Q: What does vdW-DF-cx give for Si2ON2 [Cmc21]?
A: The volume is 11.9 Å^3/atom.
When it is measured, the volume is 11.82 Å³/atom (diffraction).

Task: estimate the r2SCAN+D3 result for gadolinium orthoferrite (GdFeO3).
Answer: calculated minimum vertical gap between the valence and conduction bands 1.66 eV
Experimentally, it has a band gap of 2.18 eV (powder, UV-vis diffuse reflectance).

Task: estimate the DFT (PBE) result for TlInP2Se6 [No. 2] (remark: it relaxed far from the starting structure).
Answer: volume 31.1 Å^3/atom
Measurements on TlInP2Se6 (P-1) find a volume of 26.06 Å³/atom (175 K, diffraction).

Task: estimate the vdW-DF2 result for C16 Zr2Ni [No. 140].
Answer: K_0 109 GPa
When it is measured, the bulk modulus is 119 GPa (CuAl2 type (C16), extrapolated to 0 K).